First-principles data

PET-OMAD-S (machine-learned potential) gives Cu₂CdGeTe₄ (I4̄) (ε_biax = -0.75% in the (110) plane) a volume per atom of 28.0 Å^3/atom.
r2SCAN meta-GGA predicts that Ba₃HfPb₂O₉ (P4/mmm) has a volume per atom of 15.3 Å^3/atom.
GGA-PBE predicts that Au (Fm3̄m) has a volume per atom of 18.2 Å^3/atom. Experimentally, it has a volume of 16.88 Å³/atom (293 K, diffraction).
GGA-PBEsol gives AgLaTa2O7 (P4/mmm) a volumetric mass density of 7.500 g/cm^3, a mean nearest-neighbor separation of 2.097 Å, a unit-cell parameter a of 3.820 Å, a lattice parameter c of 10.94 Å and an average Ag-site bond length (8 nearest neighbors) of 3.019 Å.